Crystal	Space group	System	measured	Theory	Remark	Result
Cu2ZnZrS4	I-42m	-	-	optB88-vdW	doubtful	m_h* (harmonic average over directions) 2.204 m_0
TaSn₄S₁₀	No. 164	+0.8% axial strain in the [11̄00] direction	-	rVV10	-	a-axis length 3.695 Å; lattice constant c 29.27 Å; density ρ 4.709 g/cm³; avg. NN distance r_NN 2.594 Å; shortest bond length from S to its first coordination sphere 2.552 Å; d_max from S to its first coordination shell 2.617 Å
Al4Te2SeS	P3m1	at 2 GPa	-	PBE+D3(BJ)	-	cell volume per atom 25.1 A^3/atom
V₂RuFe	No. 123	+0.8% biaxial strain parallel to (100)	-	CHGNet 0.3.0 (machine-learned potential)	-	strain energy per atom 0.572 meV per atom; avg. in-plane stress (+ = tension) 0.902 GPa
Hf4CoIr3Sb4	P-43m	-3% uniaxial strain along [111]	-	GGA-PBEsol	-	conduction-band effective mass 1.85 m_0
ZnGeAs₂ (zinc germanium arsenide)	No. 160	-	-	rSCAN	doubtful: it includes the strain energy of another functional's geometry	energy relative to the I4̄2d phase 71.10 meV per atom
ReSeTe	No. 187	-	-	r2SCAN+rVV10	-	DOS near E_F (about ±0.2 eV) 0.659 states/eV per atom; DOS spin polarization near E_F 38.86 %; maximum local spin moment 0.936 Bohr magnetons
wurtzite CdTe	P63mc	-	CdTe (wurtzite, P63mc): band gap = 1.53 eV (nanostructure, micro-photoluminescence)	HSE06@PBE	-	calculated E_g 1.48 eV